Computed values

Crystal & Space group & System & Theory & Remark & Result & expt. \\
\hline
rhombohedral C$_{2}$HfTaV & R3m & - & PET-OMat-S (machine-learned potential) & - & elastic constant C44 123.0 GPa; Poisson's ratio (Hill average) 0.249; longitudinal speed of sound in a polycrystal 5.858 km/s; transverse speed of sound in a polycrystal 3.385 km/s; elastic Debye temperature 480.3 K & - \\
WC-type HfS & - & - & PBEsol & - & elastic constant C44 158.6 GPa; Poisson's ratio (Hill average) 0.246; longitudinal speed of sound in a polycrystal 5.387 km/s; transverse speed of sound in a polycrystal 3.128 km/s; elastic Debye temperature 405.2 K & - \\
tetragonal CuSi$_{4}$Ti$_{2}$Zn & P$\bar{4}$m2 & - & PET-OMAD-S (machine-learned potential) & - & elastic constant C44 102.5 GPa & - \\
trigonal Al$_{3}$As$_{2}$P & P3m1 & - & PET-OMAD-S (machine-learned potential) & - & elastic constant C44 32.78 GPa; Poisson's ratio (Hill average) 0.279; Vickers hardness (empirical estimate) 5.653 GPa; longitudinal speed of sound in a polycrystal 6.095 km/s; transverse speed of sound in a polycrystal 3.375 km/s; elastic Debye temperature 399.3 K & - \\
tetragonal ordered Sn$_{0.2}$Si$_{0.8}$C & I$\bar{4}$m2 & - & PET-OMat-S (machine-learned potential) & - & elastic constant C44 182.0 GPa & - \\
tetragonal PbSSnTe & P4/mmm & - & optB88-vdW & - & elastic constant C44 15.72 GPa; Poisson's ratio (Hill average) 0.247; longitudinal speed of sound in a polycrystal 3.482 km/s; transverse speed of sound in a polycrystal 2.018 km/s; elastic Debye temperature 211.1 K & - \\
Cd4S3Te & P3m1 & - & PBEsol+D3 & - & elastic constant C44 9.95 GPa; Poisson's ratio (Hill average) 0.409; longitudinal speed of sound in a polycrystal 3.928 km/s; transverse speed of sound in a polycrystal 1.543 km/s; elastic Debye temperature 176.1 K & - \\
trigonal AuBi$_{2}$Ni & P$\bar{3}$m1 & - & MACE-MPA-0 (machine-learned potential) & - & elastic constant C44 34.47 GPa; Poisson's ratio (Hill average) 0.342; longitudinal speed of sound in a polycrystal 3.029 km/s; transverse speed of sound in a polycrystal 1.485 km/s; elastic Debye temperature 174.4 K & - \\
TaC & P-6m2 & on the lattice of MoC & MACE-MPA-0 (machine-learned potential) & - & elastic constant C44 108.7 GPa; Poisson's ratio (Hill average) 0.388; longitudinal speed of sound in a polycrystal 6.919 km/s; transverse speed of sound in a polycrystal 2.962 km/s; elastic Debye temperature 458.3 K & unstrained TaC (Fm-3m): Poisson's ratio = 0.24 (298 K), Debye temperature = 616 K (calorimetric, per gram-atom basis, average or preferred value, low-temperature heat capacity) \\
tetragonal ordered GaP$_{0.5}$Sb$_{0.5}$ & P$\bar{4}$m2 & - & PBEsol & - & elastic constant C44 46.29 GPa; Poisson's ratio (Hill average) 0.251; Vickers hardness (empirical estimate) 5.872 GPa; longitudinal speed of sound in a polycrystal 4.815 km/s; transverse speed of sound in a polycrystal 2.777 km/s; elastic Debye temperature 318.0 K & - \\
trigonal BiCu$_{2}$GaO$_{4}$ & P$\bar{3}$m1 & - & MACE-MPA-0 (machine-learned potential) & - & elastic constant C44 18.29 GPa; Poisson's ratio (Hill average) 0.402; longitudinal speed of sound in a polycrystal 4.374 km/s; transverse speed of sound in a polycrystal 1.772 km/s; elastic Debye temperature 246.6 K & - \\
tetragonal MoNbSi$_{6}$W & I4mm & - & PET-OMat-S (machine-learned potential) & - & elastic constant C44 164.3 GPa; Poisson's ratio (Hill average) 0.196; longitudinal speed of sound in a polycrystal 7.378 km/s; transverse speed of sound in a polycrystal 4.536 km/s; elastic Debye temperature 618.2 K & - \\
cubic CV & Fm$\bar{3}$m & cell parameters taken from TaC & PBEsol & - & elastic constant C44 144.2 GPa; largest spin moment on one atom 0.001 μB; Poisson's ratio (Hill average) 0.124; longitudinal speed of sound in a polycrystal 7.287 km/s; transverse speed of sound in a polycrystal 4.772 km/s; elastic Debye temperature 701.3 K & unstrained CV (Fm-3m): Poisson's ratio = 0.22 (298 K) \\
trigonal CoHg$_{5}$O$_{6}$ & P3m1 & - & CHGNet 0.3.0 (machine-learned potential) & doubtful: it relaxed to a cell whose proportions differ from the given one's by over 8% & elastic constant C44 15.43 GPa; Poisson's ratio (Hill average) 0.438; longitudinal speed of sound in a polycrystal 3.505 km/s; transverse speed of sound in a polycrystal 1.166 km/s; elastic Debye temperature 153.3 K & - \\
tetragonal Al$_{2}$SrTe$_{4}$ & I422 & - & PET-OMat-S (machine-learned potential) & - & elastic constant C44 16.43 GPa; Poisson's ratio (Hill average) 0.251; longitudinal speed of sound in a polycrystal 3.003 km/s; transverse speed of sound in a polycrystal 1.731 km/s; elastic Debye temperature 176.2 K & - \\
rhombohedral AlInO$_{3}$ & R$\bar{3}$c & - & SevenNet-0 (machine-learned potential) & - & elastic constant C44 71.21 GPa; Poisson's ratio (Hill average) 0.344; longitudinal speed of sound in a polycrystal 6.417 km/s; transverse speed of sound in a polycrystal 3.129 km/s; elastic Debye temperature 480.6 K & - \\
hexagonal HfMoN$_{2}$ & P$\bar{6}$ & - & MACE-MPA-0 (machine-learned potential) & - & elastic constant C44 53.23 GPa; Poisson's ratio (Hill average) 0.378; longitudinal speed of sound in a polycrystal 5.095 km/s; transverse speed of sound in a polycrystal 2.260 km/s; elastic Debye temperature 332.5 K & - \\
white tin (Sn) & - & - & MACE-MPA-0 (machine-learned potential) & - & elastic constant C44 6.83 GPa; Poisson's ratio (Hill average) 0.378 & C44 = 22 GPa (tetragonal, single crystal, 298 K, adiabatic), Poisson's ratio = 0.342 \\
CdZnSe2 & P3m1 & - & Stillinger-Weber (force field) & - & elastic constant C44 24.48 GPa & - \\
trigonal HgMg$_{5}$Se$_{2}$Te$_{4}$ & P3m1 & - & PET-MAD-S 1.6 (machine-learned potential) & - & elastic constant C44 10.99 GPa; Poisson's ratio (Hill average) 0.348; longitudinal speed of sound in a polycrystal 3.615 km/s; transverse speed of sound in a polycrystal 1.743 km/s; elastic Debye temperature 184.8 K & - \\
TiHfCN & P4/mmm & - & MACE-MPA-0 (machine-learned potential) & - & elastic constant C44 163.8 GPa & - \\
cubic Ta & Im$\bar{3}$m & - & PBEsol & - & elastic constant C44 83.61 GPa; Poisson's ratio (Hill average) 0.344; longitudinal speed of sound in a polycrystal 4.247 km/s; transverse speed of sound in a polycrystal 2.074 km/s; elastic Debye temperature 266.2 K & C44 = 82.5 GPa (at 25 °C, by ultrasonic pulse superposition, on a single crystal), Poisson's ratio = 0.34 (polycrystal, annealed, commercial purity), longitudinal speed of sound = 4.159 km/s (293 K), transverse speed of sound = 2090 m/s (isotropic, derived from tabulated elastic moduli), Debye temperature = 230 K (calorimetric, low temperature) \\
hexagonal GaO$_{3}$Y & P6$_{3}$cm & cell parameters taken from ScGaO$_{3}$ & PBEsol & - & elastic constant C44 106.4 GPa; Poisson's ratio (Hill average) 0.361; longitudinal speed of sound in a polycrystal 7.691 km/s; transverse speed of sound in a polycrystal 3.587 km/s; elastic Debye temperature 543.7 K & - \\
Mg3Hg3As2P & P-6 & - & PET-OMat-S (machine-learned potential) & - & elastic constant C44 5.45 GPa & - \\
NaLiSiH6 & F-43m & - & PBE & - & elastic constant C44 21.69 GPa; Poisson's ratio (Hill average) 0.220; longitudinal speed of sound in a polycrystal 6.898 km/s; transverse speed of sound in a polycrystal 4.135 km/s; elastic Debye temperature 637.3 K & - \\
cubic Co$_{3}$Fe & Pm$\bar{3}$m & - & r²SCAN+rVV10 & - & elastic constant C44 141.4 GPa; largest spin moment on one atom 2.903 μB; Poisson's ratio (Hill average) 0.345; longitudinal speed of sound in a polycrystal 5.864 km/s; transverse speed of sound in a polycrystal 2.850 km/s; elastic Debye temperature 429.4 K & - \\
trigonal As$_{3}$Ga$_{2}$In & P3m1 & - & PET-OMAD-S (machine-learned potential) & - & elastic constant C44 26.54 GPa; Poisson's ratio (Hill average) 0.280; Vickers hardness (empirical estimate) 4.608 GPa; longitudinal speed of sound in a polycrystal 4.301 km/s; transverse speed of sound in a polycrystal 2.378 km/s; elastic Debye temperature 271.4 K & - \\
rhombohedral Cl$_{12}$Cs$_{4}$GeHf & R$\bar{3}$m & - & PET-OMat-S (machine-learned potential) & - & elastic constant C44 4.11 GPa; Poisson's ratio (Hill average) 0.288; longitudinal speed of sound in a polycrystal 2.106 km/s; transverse speed of sound in a polycrystal 1.149 km/s; elastic Debye temperature 118.1 K & - \\
trigonal ordered Cd$_{0.5}$Zn$_{0.5}$S$_{0.75}$Se$_{0.25}$ & P3m1 & - & MACE-MPA-0 (machine-learned potential) & - & elastic constant C44 16.32 GPa; Poisson's ratio (Hill average) 0.338; longitudinal speed of sound in a polycrystal 4.221 km/s; transverse speed of sound in a polycrystal 2.088 km/s; elastic Debye temperature 241.5 K & - \\
L12 Pt3Zn & Pm-3m & - & PBEsol & - & elastic constant C44 111.4 GPa; Poisson's ratio (Hill average) 0.349; longitudinal speed of sound in a polycrystal 4.375 km/s; transverse speed of sound in a polycrystal 2.104 km/s; elastic Debye temperature 288.5 K & - \\
tetragonal ordered Ba$_{0.5}$Ca$_{0.5}$Pd$_{2}$Sb$_{2}$ & I4/mmm & - & PET-OMAD-S (machine-learned potential) & - & elastic constant C44 17.58 GPa; Poisson's ratio (Hill average) 0.342; longitudinal speed of sound in a polycrystal 3.674 km/s; transverse speed of sound in a polycrystal 1.801 km/s; elastic Debye temperature 210.4 K & - \\
tetragonal CoCu & P4/nmm & - & PET-OMat-S (machine-learned potential) & - & elastic constant C44 101.9 GPa; Poisson's ratio (Hill average) 0.315; longitudinal speed of sound in a polycrystal 5.315 km/s; transverse speed of sound in a polycrystal 2.761 km/s; elastic Debye temperature 409.5 K & - \\